Crystal; Space group; Functional; Theoretical widest gap near the Fermi level [eV]; Theoretical gap between filled and empty levels [eV]; measured
rhombohedral barium bismuth tantalum oxide Ba₂BiTaO₆; No. 148; TASK; 3.487; 3.487; Ba2BiTaO6 (R-3): band gap 3.2 eV (film, 40 nm, optical absorption)